compound, symmetry, case, method, remark, result, expt.
(11-20) RhKRb2Cl6 surface, "P-3m1, no. 164", 10.5 Å film, rev-vdW-DF2, -, electron affinity 4.47 eV, -
zinc-blende CdSe, F-43m, -, r2SCAN+rVV10, doubtful: it includes the strain energy of another functional's geometry, formation energy -0.71 eV atom⁻¹, "CdSe (P63mc): formation enthalpy -140 kJ/mol (298 K, thermochemical tables)"
ordered In0.75Al0.25N, "Pm, no. 6", "neutral V(In) (site 6 of 6), 32-atom cell", MS-B86bl, -, total magnetic moment per cell 2.999 μ_B; maximum local spin moment 0.553 μ_B, -
ordered In0.75Ga0.25S, "P2/m, no. 10", "As(S) (site 1 of 4), 1 in 16", PBEsol, doubtful: it relaxed to a cell whose proportions differ from the given one's by over 8%, energy of substitution 1.72 eV, -
(100) TiZr5C6 surface, "C2/m, no. 12", 13.8 Å film, PBEsol, -, specific surface energy 1.74 J m-2, -
(100) Al5Ti surface, "Cmmm, no. 65", 7.9 Å film, r2SCAN, -, work function Φ 4.40 eV, -
NiNbAs, -, "film, in (100) orientation,, about 9 Å thick", MS1, -, D(E) averaged from about 0.2 eV below to about 0.2 eV above E_F 0.655 states/eV per atom, -
(110) stannous selenide surface, "I4/mmm, no. 139", 6.0 Å film, mBEEF, -, E_vac − E_VBM 4.45 eV, "SnSe (orthorhombic (GeS-type, Pnma)): ionisation energy 4.92 eV ((100) face, XPS secondary cut-off)"